First-principles data

1. Ti$_3$NbGaGe$_7$(001) in Pmm2: BEEF-vdW, on RPBE's structures BEEF-vdW hydrogen adsorption energy E$_{ads}$ 0.07 eV, BEEF-vdW nitrogen adsorption energy E$_{ads}$ 0.07 eV, ΔE_H* − ΔE_N* from BEEF-vdW 0.00 eV
2. Mg12W11SeO48 in C2: r²SCANh theoretical electronic band gap E$_g$ with SOC included 4.08 eV, mass density 6.78 g/cc, ΔE vs. competing phases 18 meV per atom
3. Er$_6$RuPd$_2$ in P$\bar{6}$2m: r²SCAN (remark: 4f moments left out) net magnetization 0.0 μ_B/atom
4. orthorhombic AgAlO$_2$, aluminum-site beryllium: r²SCAN, against HSE06's band edges energy of the defect's acceptor level (E$_{VBM}$ = 0) 1.20 eV, min(E$_T$ − E$_V$, E$_C$ − E$_T$) for the deepest defect level 1.19 eV
5. Y$_2$N in R$\bar{3}$m, interstitial helium atom: r²SCAN He binding energy (one added atom) -1.46 eV, partial atomic volume of a single added He atom 3.7 Å³, change in total magnetic moment of the cell on adding one He atom 0.96 Bohr magnetons
6. Sr7Pd8AuF48 in P-1: r²SCAN theoretical band gap 1.1 eV
7. wurtz-kesterite Cu$_2$ZnGeO$_4$: HSE theoretical lowest direct bandgap 1.16 eV, theoretical electronic band gap E$_g$ with SOC included 1.05 eV, mass density 5.65 g/cc, ΔE vs. competing phases 109 meV per atom
8. FeAs$_3$ in C2/c: r²SCAN proportion of the equilibrium particle surface occupied by the dominant facet type 85 %, Wulff shape flatness 9.41
9. Ca$_2$C$_3$ in Pa$\bar{3}$: r²SCAN theoretical band gap 2.4 eV
10. In$_3$GaSe$_3$ in Pnnm: the study of doping limits (r²SCAN, against HSE06's band edges) p-type doping limit relative to the valence band maximum 0.33 eV, n-type doping limit (E$_{CBM}$ − E$_F$) 0.10 eV
11. NbFe$_2$(211) in Fd$\bar{3}$m: r²SCAN vacuum work function 4.1 eV
12. BaAl$_2$Se$_4$ in Cccm: evGW0 theoretical band gap 5.0 eV
13. La2Bi4O9 in P1: r²SCAN net magnetization 0.0 μ_B/atom
14. Na2ZnB2O5 in C2/c: r²SCAN net magnetization 0.0 μ_B/atom
15. SnS$_2$ in P$\bar{3}$1c: HSE theoretical lowest direct bandgap 2.38 eV; vs measured: SnS2 (P-3m1): smallest direct gap = 2.88 eV (optical measurement)
16. Y3AlO6 in R-3, (21-31) surface: r²SCAN ionization potential (IP) 5.4 eV
17. Ti$_8$N$_5$ in P$\bar{4}$m2: r²SCAN mass density 5.02 g/cc, ΔE vs. competing phases 44 meV per atom, cohesive energy 6.31 eV atom⁻¹, density of states at the Fermi energy 0.49 per eV per atom
18. Zr$_2$Ag$_2$Al in P$\bar{3}$m1: r²SCAN net magnetization 0.0 μ_B/atom
19. BaCaLaZnO4F in Fmmm, (101) surface: r²SCAN ionization potential (IP) 4.8 eV
20. ZrNbNi$_6$ in Pmm2: r²SCAN V/N 12 A^3/atom
21. Mg$_2$ZnO$_3$ in C2/m: r²SCAN STH binding energy 0.49 eV, position of the hole polaron level relative to the valence band edge 1.49 eV
22. Cs2Pd3Se4 in Fmmm: r²SCAN net magnetization 0.0 μ_B/atom
23. Pd$_3$Hg in P6$_3$/mmc: r²SCAN net magnetization 0.0 μ_B/atom
24. RhPdIn2 in Fm-3m, (110) surface: r²SCAN+rVV10 surface energy 1.2 J/m^2
25. Mg2Pt4Ge in P4/mmm: r²SCAN mass density 13.36 g/cc, cohesive energy 4.96 eV atom⁻¹, density of states at the Fermi energy 0.254 per eV per atom
26. Hf2CuB3 in P-3m1: r²SCAN bulk elastic modulus 195 GPa
27. Na$_2$YF$_5$ in Cmcm: r²SCAN bulk elastic modulus 51 GPa
28. WFeAl$_2$Si$_2$ in Pmma: HSE theoretical band gap 0.6 eV
29. SiC in P6$_3$mc: r²SCAN bulk elastic modulus 221 GPa; vs measured: SiC (β (3C), F-43m): bulk modulus = 225 GPa (298 K, from elastic constants)
30. PtAs$_2$(100) in Pa$\bar{3}$: r²SCAN surface energy 1.2 J/m^2
31. La$_{12}$OCl$_{34}$ in Pm: r²SCAN bulk elastic modulus 33 GPa
32. RhVO$_4$(112) in Cmcm: r²SCAN surface energy 1.3 J/m^2